Calculated properties

LaYTa2O8 (lanthanum yttrium tantalum oxide) (P2), under uniaxial strain of -0.8% in the [001] direction; SevenNet-l3i5+D3(BJ) (machine-learned potential); energy relative to the unstrained cell 0.511 meV/atom; uniaxial stress, positive in tension -1.526 GPa
SnMgO2 (tin magnesium oxide) (P4/nmm); DFT (LDA); volume 14.2 Å³ per atom
TaSbO5 (Pm), -4.5% (001) biaxial strain, out-of-plane dimension fixed; HSE06@PBE; calculated band gap 3.51 eV
Mg3SeTe2 (P3m1); PET-OMAD-S (machine-learned potential); bulk modulus 37 GPa
matlockite-type SrFBr (P4/nmm), under uniaxial strain of -1% in the [110] direction; CHGNet 0.3.0+D3(BJ) (machine-learned potential); volume 21.9 Å³ per atom
SnGe11 (tin germanide) (P3m1); DFT-PBE; formation energy 0.04 eV per atom
AuCu4In3 (P-6m2), on the lattice of AuPd4In3; DFT-PBEsol; mean distance to the nearest neighbour 2.668 Å; mean distance from the Cu site to its 12 nearest neighbours 2.804 Å
RuFe2Pt intermetallic (P4/mmm), under uniaxial strain of -0.8% in the [110] direction; DFT-PBEsol; density of states within about 0.4 eV of the Fermi level 1.063 states/eV per atom; largest spin moment on one atom 2.477 μB; energy relative to the unstrained cell 0.866 meV/atom; uniaxial stress, positive in tension -2.371 GPa
Mg4ZnO5 (C2/m); DFT-PBE; electron effective mass 0.32 electron masses
ReSTe (F-43m); SevenNet-0 (machine-learned potential) (remark: without LO-TO splitting); highest zone-center phonon 393 cm⁻¹
ZnTe (F-43m), +1% biaxial strain in the (110) plane; DFT-PBEsol; lowest optical phonon at the zone centre (negative if imaginary) 175.4 cm⁻¹
Ge7Si9 (Pm), +2.4% biaxial strain in the (010) plane; DFT-PBEsol; volume 22.1 Å³ per atom
Al3As2Sb (P3m1); DFT (LDA); electron effective mass 0.08 electron masses
α-gallium(III) oxide (R-3c); GFN1-xTB (tight binding); volume 10.4 Å³ per atom; vs experiment: Ga2O3 (C2/m): volume = 10.44 Å³/atom (273 K, diffraction)
Be3ZnS2Se2 (P3m1); MACE-MPA-0 (machine-learned potential); lowest optical phonon at the zone centre (negative if imaginary) 66.22 cm⁻¹
SrRu2As2 (strontium ruthenium arsenide) (I4/mmm); DFT-PBEsol; calculated band gap 0.00 eV; vs experiment: band gap = 0 eV (a metal, no gap)